Calculated properties

CsCo24Ge26 (Pm) by r2SCAN meta-GGA → volume 15.6 Å³/atom
Mg3InTe4 (Pm-3m) by r2SCAN meta-GGA → computed band gap 0.00 eV
cubic antiperovskite Ca3SbN by r2SCAN meta-GGA → shear modulus 54 GPa, Young's modulus 126 GPa
Mo3Zn2N (P4_132) by HSE06 hybrid DFT → computed band gap 0.00 eV
BaAg2SiSe4 (I222) by r2SCAN+rVV10 → volume 25.8 Å³/atom
CsCuAl2Hf4N8 (P-3m1) by r2SCAN meta-GGA → bulk modulus 171 GPa
Zr7Sn15TaMoO48 (P1) by r2SCAN meta-GGA (remark: the magnetic order is undecided) → net magnetic moment 0.04 μB/atom
Al7TiV7BO28 (P1) by HSE06 hybrid DFT → volume 11.1 Å³/atom
Ba3SiO5 (I4/mcm) by G0W0 with spin-orbit coupling → computed band gap 5.70 eV
GaSnSbO6 (P4_2nm) by r2SCAN meta-GGA → shear modulus 107 GPa, Young's modulus 275 GPa
Ba3O2Te (I4/mmm) by r2SCAN+rVV10 → formation energy -2.59 eV/atom
ZrSi (I4_1/amd), elements: metals by r2SCAN meta-GGA → energy of the cheapest swap of two unlike atoms 5.45 eV
BaPaN2 (P6_3/mmc) by r2SCAN+rVV10 → density 9.06 g/cm³, energy above competing phases 15 meV/atom, cohesive energy 6.17 eV/atom, states at Fermi level 0.60 per eV per atom
PbGaF7 (P2_1/c) by r2SCAN meta-GGA → electronic permittivity by r2SCAN 2.84
NaCo4Al2Te2 (P4/mmm), (001) surface, no spin by r2SCAN meta-GGA → work function 2.65 eV
Ca4TaO4 (P4/nmm) by r2SCAN meta-GGA (remark: the magnetic order is undecided) → largest atomic moment 0.05 μB, magnetisation 0.02 T, size of the spin polarisation at Fermi level 6 %
Ti2O3(HF)(OH)F·2H2O (P-1) by r2SCAN+rVV10 → net magnetic moment 0.00 μB/atom
WMo2 (I4/mmm) by DFT (PBEsol) → net magnetic moment 0.00 μB/atom
Er6Pd2Si (P-62m) by BEEF-vdW → formation energy -0.54 eV/atom
MoO3 (I-42d) by r2SCAN+U → computed least direct gap 3.05 eV; vs measured: MoO3 (orthorhombic alpha-MoO3, Pnma): smallest direct gap = 3.2 eV (nanostructure, diffuse reflectance spectroscopy)
Gd2GaTaO7 (Imma) by r2SCAN meta-GGA → shear modulus 98 GPa, Young's modulus 252 GPa
TiSi2N4 (P63/mmc) by HSE06 hybrid DFT → computed band gap 2.57 eV
BaLa3Ru7IrB8 (P-1) by r2SCAN meta-GGA → volume 15.3 Å³/atom
zinc-blende GaN by HSE06 hybrid DFT → volume 11.4 Å³/atom; vs measured: GaN (P63mc): volume = 11.52 Å³/atom (diffraction)
RhPtGa (Pnma) by r2SCAN meta-GGA → formation energy -0.55 eV/atom
CsIr4Al3Sb (P4/nmm) by r2SCAN+rVV10 → formation energy -0.79 eV/atom
(100)-oriented NdTaO4 surface (P2_1/c) by r2SCAN meta-GGA (remark: 4f levels left out) → ionization energy 5.93 eV
CsSc3Ru2Sn (I4/mmm) by DFT (PBEsol) → bulk modulus 32 GPa
Cu23HgAs7PoS32 (Cm) by r2SCANh → computed band gap 0.67 eV
Mg6PdO8 (Fm-3m) by r2SCAN meta-GGA → formation energy -2.53 eV/atom
Be3NbN3 (P-6m2) by r2SCAN meta-GGA → formation energy -1.23 eV/atom
KNa3Be4Sb4 (P-3m1) by r2SCAN meta-GGA → formation energy -0.32 eV/atom